Simulation summary

YInO3 in Cm by PBEsol → formation energy -2.58 eV/atom
GaAl4N5 in Immm by PET-OMat-S (machine-learned potential) → volume per atom 8.7 Å3/atom
Ti₂CuAs₃ in P-4m2, No. 115 by HSE06 → lowest zone-center optical phonon frequency (negative if imaginary) 83.79 cm-1
ordered Hf₀.₅Ti₀.₅Ru in Fm-3m, No. 225, -1.2% isotropic strain within the (001) plane by r2SCAN (remark: without LO-TO splitting) → maximum zone-center phonon frequency (no LO-TO splitting) 247 cm-1
CaLa2InN in P4/mmm, on the lattice of SrLa2InN by PBEsol → intrinsic resistivity at 300 K 90.8 uOhm cm
YKS₂ in R-3m, No. 166 by LDA (remark: without LO-TO splitting) → maximum zone-center phonon frequency (no LO-TO splitting) 276 cm-1
MgNi₄Sb in C2/m, No. 12, constrained to the Ni₄ZnSb lattice by MACE-MPA-0 (machine-learned potential) (remark: without LO-TO splitting) → maximum zone-center phonon frequency (no LO-TO splitting) 357 cm-1
AlN (aluminum nitride) in P4₂/mnm, No. 136, at p = 12 GPa by r²SCAN+rVV10 → calculated VBM–CBM gap 4.85 eV; vs expt.: AlN (hexagonal) at ambient pressure: band gap 6.2 eV (300 K, direct)
FeLaCa₂O₆ in Fm-3m, No. 225 by HSE06 (remark: not the ground state) → calculated VBM–CBM gap 2.47 eV
GaAlP₂Te₆Se₂ in P1, No. 1 by HSE06 → calculated VBM–CBM gap 1.11 eV
Cu₂K₂SeS in C2/m, No. 12 by LDA (remark: doubtful: it includes the strain energy of another functional's geometry) → ΔE_mix vs. P63/mmc KCuSe and P63/mmc KCuS 2.604 meV per atom
Be₄Se₃O in P-43m, No. 215, +1% [110] uniaxial strain by SOGGA11-X → calculated lowest direct band-gap energy E_dir 4.474 eV
SnHfS₄ in I-4, No. 82 by r2SCAN → hole effective mass (harmonic mean over directions) 1.222 m0
GaIn₃SbAs₃ in Amm2, No. 38 by PBEsol (remark: without LO-TO splitting) → maximum zone-center phonon frequency (no LO-TO splitting) 231 cm-1
Cd₃Pd₂ in P-3m1, No. 164 by MACE-MPA-0 (machine-learned potential) (remark: without LO-TO splitting) → maximum zone-center phonon frequency (no LO-TO splitting) 157 cm-1
PdPtCl6 in R-3 by PBEsol → C33 86.47 GPa, C44 5.33 GPa, Poisson's ratio from the Hill-averaged bulk and shear moduli 0.407, polycrystalline P-wave velocity 3.092 km/s, S-wave velocity of the polycrystalline material 1.224 km/s, Debye temperature (elastic) 150.4 K
In₃Cd₂NaBa₆ in Immm, No. 71 by r2SCAN (remark: doubtful: it includes the strain energy of another functional's geometry) → formation energy -0.40 eV/atom
BaCuO₂ (barium cuprate) in Cmcm, No. 63 by r2SCAN → a 3.967 Å, lattice parameter b 16.46 Å, lattice parameter c 4.036 Å, mass density 5.870 g/cc, average nearest-neighbor distance 2.064 Å
YOF (yttrium oxyfluoride) in P2₁/c, No. 14 by PBEsol → calculated VBM–CBM gap 5.06 eV; vs expt.: YOF (R-3m): band gap 7.2 eV (powder)
ScHfN2 in R-3m by LDA → density of states N(E) averaged over approximately EF ± 0.2 eV 0.226 states/eV per atom, average vF 8.567 10⁵ m/s
Nb8Au in I4/mmm by PET-OMat-S (machine-learned potential) → formation energy -0.05 eV/atom
Tl2Pb2S3 in C2/m by vdW-DF-cx → calculated VBM–CBM gap 0.29 eV
GeAsSe in Pnna, No. 52, -3% isotropic strain within the (001) plane by r²SCAN+D3(BJ) → a 4.929 Å, lattice parameter b 9.878 Å, lattice parameter c 12.22 Å, mass density 5.059 g/cc, average nearest-neighbor distance 2.368 Å, shortest Se–X distance (X in the first shell) 2.337 Å; vs expt.: GeAsSe (Pnna): a = 5.062, b = 10.117, c = 11.687 Å (diffraction, on the paper's own axes); unstrained GeAsSe (Pnna): density 5.03 g/cm³ (X-ray density, X-ray diffraction)
YGaO2S in P4mm by DD-r²SCANH → calculated VBM–CBM gap 4.16 eV